Computed values

| Compound | Space group | Case | Functional | Remark | Result | experiment |
|---|---|---|---|---|---|---|
| W2SeS6O3 | Cmmm | - | PET-OMat-S (machine-learned potential) | - | volume per atom 22.8 Å^3/atom | - |
| NbTa2MoC4 | Cmm2 | - | DFT (LDA) | - | volume per atom 10.9 Å^3/atom | - |
| wurtzite MgO | - | constrained to the ZnO lattice | CHGNet 0.3.0 (machine-learned potential) | - | second-order elastic constant C44 34.46 GPa; isotropic Poisson ratio (VRH) 0.337; speed of sound (longitudinal, polycrystalline) 6.996 km/s; polycrystalline transverse sound velocity 3.473 km/s; elastic Debye temperature θ_D 501.3 K | unstrained MgO (Fm-3m): transverse speed of sound 5.963 km/s (polycrystal, 308 K, ultrasonic interferometry), Debye temperature 946 K (calorimetric, low-temperature limit); unstrained MgO (periclase, Fm-3m): Poisson's ratio 0.182 (298 K, isotropic average from single crystal, ultrasonic interferometry), longitudinal speed of sound 9.68 km/s |
| GaAl3O6 | Cm | +1.5% biaxial strain in the (001) plane, other dimensions held | DFT (PBEsol) | - | mean nearest-neighbour distance 1.813 Å; shortest O–X distance (X in the first shell) 1.771 Å; longest O bond length in the first coordination shell 2.086 Å | - |
| hcp Al | P63/mmc | - | DFT (PBE) | - | volume per atom 16.6 Å^3/atom | Al (Fm-3m): volume 16.41 Å³/atom (diffraction) |
| Al3BSb2As2 | Pmm2 | - | hybrid DFT (HSE06) | - | theoretical E_g 0.49 eV | - |
| Ga2Te5 | I4/m | - | HSE06@PBE | - | theoretical E_g^dir 1.248 eV | Ga2Te5 (I4/m): smallest direct gap 1.36 eV (film, optical absorption corrected for scattering) |
| YTaO4 | P-4m2 | - | r2SCAN+D3(BJ) | without LO-TO splitting | top zone-centre optical mode 684 cm⁻¹ | YTaO4 (C2/c): highest zone-centre phonon 825 cm⁻¹ (powder, Raman at room temperature) |
| Zr3Mo2VN6 | P3m1 | - | DFT (r2SCAN) | - | DOS within ~0.4 eV of E_F 0.413 states/eV per atom; electron spin polarization in an energy window around E_F 7.79 %; maximum local spin moment 0.992 μ_B | - |
| NaSn3 | Pm-3m | - | AM05 | - | lowest optical phonon frequency at Γ (imaginary shown as negative) 49.80 cm⁻¹ | - |
| TaW3S8 | Imm2 | - | rev-vdW-DF2 | doubtful | DOS within ~0.4 eV of E_F 0.223 states/eV per atom | - |
| pyrite-type GeO2 | - | - | DFT (r2SCAN) | - | isotropic Poisson ratio (VRH) 0.247; speed of sound (longitudinal, polycrystalline) 8.704 km/s; polycrystalline transverse sound velocity 5.044 km/s; elastic Debye temperature θ_D 812.9 K | GeO2 (amorphous): longitudinal speed of sound 3.61 km/s (290 K); GeO2 (amorphous, vitreous): Poisson's ratio 0.197 (298 K); GeO2 (rutile, P42/mnm): transverse speed of sound 4.902 km/s (293 K, Hill average of single-crystal elastic constants, ultrasonic pulse), Debye temperature 773.3 K (293 K, from elastic constants, Hill average of single-crystal elastic constants, ultrasonic pulse) |
| Li2SrTaNbO7 | I4mm | - | MACE-MPA-0 (machine-learned potential) | - | volume per atom 12.4 Å^3/atom | - |
| W3GeSi5 | Cm | - | PET-OMAD-S (machine-learned potential) | - | heat of formation -0.36 eV/atom | - |
| BN | - | two-dimensional crystal, +2.4% uniaxial strain along the shortest lattice vector, other dimensions fixed | DFT (PBE) | - | strain energy 13.49 meV atom⁻¹; uniaxial stress as force per unit width (positive for tension) 6.512 N/m | - |
| PrMn10Si2 | P4/nmm | - | DFT (PBE) | - | heat of formation -0.15 eV/atom | - |
| Sr2TiHfO6 | I4/m | - | revPBE | doubtful | directional harmonic mean hole mass ⟨1/m_h*⟩⁻¹ 1.987 m₀ | - |
| Pb2TiZrO6 | P4/mmm | - | SevenNet-0 (machine-learned potential) | without LO-TO splitting | top zone-centre optical mode 770 cm⁻¹ | - |
| GeP | - | two-dimensional crystal, +2.4% in-plane biaxial strain | PW91 | - | valence band maximum below the vacuum level 5.62 eV | - |
| hexagonal GeSb4Te7 | P-3m1 | - | HSE06@PBE | doubtful: the step to a band edge, which was taken from another method's bands, may not hold here | theoretical E_g 0.26 eV | GeSb4Te7 (amorphous): optical gap 0.5 eV (film, optical transmission) |
| PbMgSeTe | R3m | - | SevenNet-l3i5 (machine-learned potential) | without LO-TO splitting | top zone-centre optical mode 190 cm⁻¹ | - |
| ZnFe2Se4 | Fd-3m | ↑↓↑↓ spin stacking of (001) planes | DFT (PBEsol) | doubtful: it includes the strain energy of another functional's geometry | ΔE relative to the FM-initialized calculation -15.69 meV per Fe atom | - |
| GeSc2SeTe3 | Imm2 | uniaxial strain ε = +1.5% along [001] | PET-OMAD-S (machine-learned potential) | - | strain energy 1.589 meV atom⁻¹; σ (uniaxial, tension positive) 1.125 GPa | - |
| Ge2Pb5C | Pm | - | PET-MAD-S 1.6 (machine-learned potential) | doubtful: it relaxed to a cell whose proportions differ from the given one's by over 8%; without LO-TO splitting | top zone-centre optical mode 653 cm⁻¹ | - |